Calculated properties

[HSEsol] KLaTi2O6 (P4/mmm): calculated VBM–CBM gap = 3.23 eV
[PW91] L11 CuNi (R-3m): calculated VBM–CBM gap = 0.00 eV
[HSE06@PBE] MgSnO2 (P2_1/m), shear strain of +3.6% between the [001] and [010] directions: calculated VBM–CBM gap = 2.56 eV
[revPBE] Mg2TiGeO6 (R3): calculated VBM–CBM gap = 3.13 eV
[HSE06@PBE] RbO3I (R3m): calculated VBM–CBM gap = 3.85 eV [measured: optical gap = 4.0 eV (at an unstated temperature)]
[GGA-PBE] TiNiSi2 (P4/mmm), (001)-plane biaxial strain: -3%: calculated VBM–CBM gap = 0.00 eV
[r²SCAN] LiPt2Ge (Fm-3m): calculated VBM–CBM gap = 0.00 eV
[GW (G₀W₀@PBEsol)] 3C-SiC (F-43m), +2% biaxial strain in the (001) plane: calculated VBM–CBM gap = 1.91 eV [measured: unstrained SiC (3C, F-43m): band gap = 2.2 eV (298 K)]
[DFT-LDA] Si4C3Ge (Pm): calculated VBM–CBM gap = 0.00 eV
[GW (G₀W₀@PBE)] ScLuO3 (P3m1) (remark: doubtful: the result may have an error that comes from the set-up or the analysis): calculated VBM–CBM gap = 4.38 eV
[HSE06@PBE] AlTaO4 (P-4m2), at 3 GPa: calculated VBM–CBM gap = 5.08 eV
[GGA-PBE] PbCd5Se6 (P3m1): calculated VBM–CBM gap = 0.81 eV
[DFT-LDA] InCu7O4 (C2/m), uniaxial ε_[001] = +1%, ε⊥ = 0: calculated VBM–CBM gap = 0.56 eV
[optB88-vdW] TaInSe2 (P-6m2), shear strain of +4.5% between the [0001] and [1-100] directions: calculated VBM–CBM gap = 0.00 eV
[GGA-PBEsol] GeSi2O6 (C222), (001)-plane biaxial strain: -0.5%: calculated VBM–CBM gap = 4.35 eV
[DFT-LDA] pyrargyrite silver thioantimonite (R3c), (0001)-plane biaxial strain: -2.4% (remark: doubtful: the gap is so narrow that the bands may be crossed or inverted): calculated VBM–CBM gap = 0.12 eV [measured: unstrained Ag3SbS3 (pyrargyrite, R3c): band gap = 1.84 eV (powder, diffuse reflectance spectroscopy)]
[mBJ] MgCuP (Pnma), shear strain of +3.6% between the [001] and [010] directions: calculated VBM–CBM gap = 0.53 eV
[HSE06@PBE] AlB7N8 (Cm), at 1 GPa: calculated VBM–CBM gap = 3.43 eV
[DFT-LDA] SnSe (tin monoselenide) (Cmcm), same cell size and shape as PbSe: calculated VBM–CBM gap = 0.27 eV [measured: unstrained SnSe (orthorhombic distorted rock salt): band gap = 0.9 eV (300 K, indirect)]
[PBEsol+U] Hf3ZrO8 (P-4m2): calculated VBM–CBM gap = 4.36 eV
[r²SCAN] AlBN2 (P-6m2), at a pressure of 3 GPa: calculated VBM–CBM gap = 2.58 eV
[WC] cubic perovskite strontium hafnate: calculated VBM–CBM gap = 3.74 eV [measured: band gap = 6.1 eV (cubic perovskite)]
[DFT-LDA] NaZnHCl2 (Pmmm), at a pressure of 15 GPa: calculated VBM–CBM gap = 1.97 eV
[GGA-PBE] Ga4Al2P3As3 (Cm), uniaxial [010] strain of +2%: calculated VBM–CBM gap = 0.85 eV
[SCAN] TaVO4 (Pmmm): calculated VBM–CBM gap = 0.00 eV
[GGA-PBE] MnFePtNi (Pmmm), (001)-plane biaxial strain: +0.5%: calculated VBM–CBM gap = 0.00 eV
[HSE06@PBE] BaPbZr2O6 (P4/mmm), at a pressure of 5 GPa: calculated VBM–CBM gap = 4.86 eV
[DFT-LDA] AgNO2 (silver nitrite) (Imm2), uniaxial [100] strain of +1.2%: calculated VBM–CBM gap = 0.87 eV
[HSE06@PBE] ordered Ge1.5Si1.5N4 (Imm2), (001)-plane biaxial strain: +2%: calculated VBM–CBM gap = 3.17 eV
[HSE] ordered Ba0.5Sr0.5TiO3 (Cm): calculated VBM–CBM gap = 3.76 eV [measured: Ba0.5Sr0.5TiO3 (alloy, Pm-3m): optical gap = 3.05 eV (film, spin-coated at 5500 rpm on Si(100), annealed 850 C, reflectance Tauc plot)]
[PBE+D3(BJ)] ordered HfS1.5Se0.5 (P3m1): calculated VBM–CBM gap = 0.49 eV
[rev-vdW-DF2] ordered CdS0.25Se0.25Te0.5, freestanding sheet: calculated VBM–CBM gap = 0.00 eV